Calculated properties

crystal & space group & case & theory & remark & result & experiment \\
\hline
Al2NP & R3m & biaxial ε_∥ = +0.75%, (0001) plane & optB86b-vdW & - & calculated band-gap energy 0.00 eV & - \\
Y2InGaO6 & P-6m2 & -1% uniaxial strain along [1-100] & WC & - & calculated band-gap energy 2.24 eV & - \\
TiMoN2 & C2/m & +0.8% biaxial strain in the (100) plane & DFT (PBEsol) & - & density of states within about 0.4 eV of the Fermi energy 0.358 states/eV per atom; energy difference ΔE with respect to the unstrained lattice 2.636 meV atom⁻¹; average in-plane normal stress (+ tensile, − compressive) 5.499 GPa & - \\
orthorhombic perovskite barium titanate & - & +1% uniaxial strain parallel to [010] & HSEsol & - & calculated band-gap energy 3.84 eV & unstrained BaTiO3 (P4mm): band gap = 3.23 eV \\
CdPb4Se5 & I-4m2 & - & PET-OMAD-S (machine-learned potential) & - & volume per atom 36.2 Å3/atom & - \\
ScIn3O6 & R3 & biaxial ε_∥ = +0.8%, (0001) plane & DFT (PBE) & doubtful & hole effective mass (harmonic mean over directions) 2.125 mₑ & - \\
monoclinic Nb6C5 & - & - & DFT (PBE) & - & density of states within about 0.4 eV of the Fermi energy 0.356 states/eV per atom & - \\
hexagonal germanium dioxide & - & - & GW (G0W0 from PBE) & - & calculated direct band gap 5.779 eV & band gap = 6.6 eV (hexagonal, quartz type) \\
Cu2InAlO4 & P-3m1 & -1% uniaxial strain parallel to [0001] & DFT (PBE) & - & calculated direct band gap 1.282 eV & - \\
corundum-type titanium(III) oxide & R-3c & biaxial ε_∥ = +1%, (10-10) plane & DFT-LDA & - & energy difference ΔE with respect to the unstrained lattice 2.276 meV atom⁻¹; average in-plane normal stress (+ tensile, − compressive) 3.539 GPa & - \\
CaBaZr2O6 & P4/mmm & - & DFT (PBE) & - & formation energy -3.20 eV per atom & - \\
Pd (palladium) & I4/mmm & - & SevenNet-l3i5 (machine-learned potential) & - & volume per atom 15.7 Å3/atom & Pd (Fm-3m): volume = 14.75 Å³/atom (diffraction) \\
MgCdZn3Se5 & R3m & - & PET-OMat-S (machine-learned potential) & - & volume per atom 25.5 Å3/atom & - \\
L12 Pt3Mn & Pm-3m & spins ferromagnetic & DFT (PBE) & - & lattice parameter a 3.928 Å; density 17.55 g/cm³; nearest-neighbor distance averaged over all atoms 2.777 Å & Pt3Mn (cP4, Pm-3m): a = 3.9 Å \\
Ge7C & P-43m & - & GFN1-xTB (tight binding) & - & volume per atom 21.3 Å3/atom & - \\
YPt5 & P6/mmm & - & DFT (PBEsol) & - & volume per atom 17.7 Å3/atom & - \\
KBr (potassium bromide) & - & sheet & PET-MAD-S 1.6 (machine-learned potential) & without LO-TO splitting & maximum zone-center phonon frequency (no LO-TO splitting) 130 cm⁻¹ & - \\
Ti3Cu2Ru & Pmmn & - & DFT-LDA & - & volume per atom 13.6 Å3/atom & - \\
Pb5STe4 & I4/mmm & +1.5% biaxial strain in the (001) plane & DFT (PBE) & - & energy difference ΔE with respect to the unstrained lattice 4.850 meV atom⁻¹; average in-plane normal stress (+ tensile, − compressive) 1.485 GPa & - \\
NiO8Cl2 & - & sheet, in-plane strain: +1%, biaxial & RPBE+U & - & ionisation energy 8.77 eV & - \\
Al2S3 & P61 & at 2 GPa & PBE0@PBE & - & calculated band-gap energy 4.67 eV & Al2S3 (α, P61) at ambient pressure: band gap = 4.1 eV (300 K) \\
Pb2TeSe5 & C2/c & - & HSE06@PBE & - & calculated direct band gap 0.899 eV & - \\
GeTiO4 & Cmmm & - & rigid-ion Morse (force field) & - & volume per atom 9.9 Å3/atom & - \\
Ti2CrN3 & Immm & biaxial ε_∥ = +1.6%, (001) plane & DFT (PBEsol) & - & density of states within about 0.2 eV of the Fermi energy 0.393 states/eV per atom; DOS spin polarization near E_F -16.44 %; max. atomic spin moment m_s 2.013 Bohr magnetons; energy difference ΔE with respect to the unstrained lattice 7.384 meV atom⁻¹; average in-plane normal stress (+ tensile, − compressive) 8.677 GPa & - \\
CaNiGeH & P4/nmm & biaxial ε_∥ = +0.5%, (100) plane & r2SCAN meta-GGA & - & calculated band-gap energy 0.00 eV & - \\
Na9Ga4 & Cmcm & - & r2SCAN meta-GGA & - & largest Ga–ligand distance in the first coordination shell 2.471 Å & - \\
tetragonal lanthanum oxychloride & - & - & HSE06@PBE & - & calculated direct band gap 6.391 eV & - \\
rock salt cesium bromide & - & biaxial ε_∥ = -3%, (001) plane & DFT (PBE) & - & energy difference ΔE with respect to the unstrained lattice 8.529 meV atom⁻¹; average in-plane normal stress (+ tensile, − compressive) -0.989 GPa & - \\
In3GaP4 & P-43m & - & AM05 & - & volume per atom 24.4 Å3/atom & - \\
LiScN2O7 & C2 & - & DFT (PBE) & - & mean N-site bond distance (CN = 4) 1.427 Å & - \\
GeBi2S2Te2 & - & sheet, uniaxial strain of +0.8% in the sheet plane, transverse to the shortest primitive vector & DFT (PBE) & - & energy difference ΔE with respect to the unstrained lattice 0.239 meV atom⁻¹; uniaxial stress (tension positive) 0.499 N/m & - \\
CdZnTe2 & P3m1 & - & PET-OMat-S (machine-learned potential) & - & volume per atom 32.9 Å3/atom & - \\